Calculated properties

Crystal; Symmetry; System; Functional; Result; measured
K2AcSbTe4; P2/m; -; DFT-HSE06; calculated bandgap 1.61 eV; -
Sc2NiGa; P4/mmm; -; DFT (LDA); heat of formation -0.61 eV per atom; -
orthorhombic NiGe (nickel monogermanide); Pmmn; -; DFT-PBEsol; frequency of the lowest Γ-point optical mode (negative values denote imaginary frequencies) 124.0 cm^-1; -
wurtzite magnesium telluride; -; -; DFT-PBEsol; average volume per atom 33.4 A^3/atom; volume 33.00 Å³/atom (diffraction)
tetragonal Al1 In1 Zr2; P4/mmm; -; PET-MAD-S 1.6 (machine-learned potential); average volume per atom 20.6 A^3/atom; -
tetragonal Ga3 Ge1 Ni4; P4/mmm; -; DFT-HSE06; density of states N(E) averaged over approximately E_F ± 0.2 eV 0.297 states/eV per atom; -
trigonal In2 Pd3; P3̄m1; -; DFT-r2SCAN; calculated bandgap 0.00 eV; -
trigonal Be6 O1 S5; P31m; +1.6% biaxial strain in the (0001) plane, other dimensions held; PBEsol+D3(BJ); "frequency of the lowest Γ-point optical mode (negative values denote imaginary frequencies) 171.0 cm^-1; average high-frequency dielectric constant 5.332; n_∞ (orientational average) 2.309; signed birefringence (n_ε − n_ω) 0.022"; -
hexagonal Cu1 Gd1 O2; P6₃/mmc; at 3 GPa; DFT-HSE06; frequency of the lowest Γ-point optical mode (negative values denote imaginary frequencies) 27.37 cm^-1; -
orthorhombic Br1 H4 K5; Immm; on the lattice of K5H4Cl; DFT-PBEsol; "frequency of the lowest Γ-point optical mode (negative values denote imaginary frequencies) -32.16 cm^-1; average high-frequency dielectric constant 2.820; n_∞ (orientational average) 1.679"; -
orthorhombic B2 Cr2 In1; Cmmm; +4.5% uniaxial strain along [010], other dimensions held; DFT-HSE06; calculated bandgap 0.00 eV; -
GeSb2Te4; R3m; +0.75% shear strain between [1-100] and [0001]; r2SCAN+rVV10; "E_strained − E_unstrained 0.073 meV/atom; stress in shear 0.110 GPa"; -